Calculations on InCoF4 (P21/c, monoclinic) with PBE+U yield a volume of 14.3 Å³/atom. With PBE+D3(BJ), we obtain for HfSnSSe3 (P3m1, trigonal) (at 4.5 GPa) a volume of 21.9 Å³/atom. With DFT (PBE), we obtain for Li2VNbO6 (Amm2, orthorhombic) a volume of 13.4 Å³/atom. Calculations on HfSiO4 (F-43m, cubic) with RPBE yield a volume of 23.8 Å³/atom. Experiment gives HfSiO4 (I41/amd) a volume of 10.73 Å³/atom (diffraction). Calculations on ZrTi3O8 (P2/m, monoclinic) (-2% biaxial strain in the (010) plane) with SevenNet-l3i5+D3(BJ) (machine-learned potential) yield a volume of 10.9 Å³/atom. With r2SCAN meta-GGA, we obtain for Ta4NbV3C4 (Pm, monoclinic) a volume of 12.8 Å³/atom. With PET-MAD-S 1.6 (machine-learned potential), we obtain for rocksalt LaP (Fm-3m, cubic) a volume of 27.4 Å³/atom. Experimentally, LaP (Fm-3m) has a volume of 27.18 Å³/atom (diffraction). With DFT (PBEsol), we obtain for Ca2Nb2O7 (Cmc21, orthorhombic) a volume of 12.9 Å³/atom. In experiments on Ca2Nb2O7 (Pna21), the volume is 12.73 Å³/atom (293 K, diffraction). Calculations on SnPb2S3 (Immm) (+1.5% biaxial strain in the (001) plane) with DFT (PBEsol) yield a volume of 25.5 Å³/atom. With PET-OMat-S (machine-learned potential), we obtain for Ti2NiCu (P4/mmm, tetragonal) a volume of 14.0 Å³/atom. Calculations on LaBiAl2O6 (I-42m, tetragonal) with MACE-MPA-0 (machine-learned potential) yield a volume of 11.2 Å³/atom. With GFN1-xTB (tight binding), we obtain for NbWSe4 (P-6m2, hexagonal) a volume of 18.3 Å³/atom. With rigid-ion Morse (force field), we obtain for TiSiO4 (F-43m) (at 6 GPa) a volume of 19.0 Å³/atom. Calculations on 1T-NbSe2 (-3% biaxial strain in the (0001) plane) with r²SCAN+rVV10 yield a volume of 21.1 Å³/atom. Measurements on unstrained NbSe2 (P-6m2) find a volume of 22.24 Å³/atom (diffraction). With SCAN, we obtain for WVN2 (Pmm2, orthorhombic) a volume of 9.3 Å³/atom. Calculations on GeBiSbTe4 (I-4m2, tetragonal) with DFT (PBE) yield a volume of 33.3 Å³/atom. Calculations on SiC (R-3m, rhombohedral) with DFT-LDA yield a volume of 10.7 Å³/atom. In the lab, SiC (24-layer polytype, R3m) shows a volume of 10.37 Å³/atom (diffraction). With DFT (PBE), we obtain for Fe4Co3Ni (I4/mmm) (-2.4% biaxial strain in the (100) plane) a volume of 11.2 Å³/atom. Calculations on HfSn3Te8 (R-3m) with DFT (PBE) yield a volume of 33.6 Å³/atom. Calculations on Sr2NbRuO6 (I4/m, tetragonal) with DFT (PBE) yield a volume of 13.0 Å³/atom. Calculations on Sr2HfRuO6 (C2/m, monoclinic) (-1% biaxial strain in the (100) plane) with DFT (PBEsol) yield a volume of 12.5 Å³/atom. Calculations on LiNbO3 (C2/m, monoclinic) with DFT (PBE) yield a volume of 12.6 Å³/atom. Measurements on LiNbO3 (R3c) find a volume of 10.61 Å³/atom (293 K, diffraction). With DFT (PBE), we obtain for InBP2 (P-4m2, tetragonal) (+3% biaxial strain in the (001) plane) a volume of 18.8 Å³/atom. With PET-OMat-S (machine-learned potential), we obtain for CoPdNi2 (C2/m, monoclinic) (+1% uniaxial strain along [100]) a volume of 12.1 Å³/atom.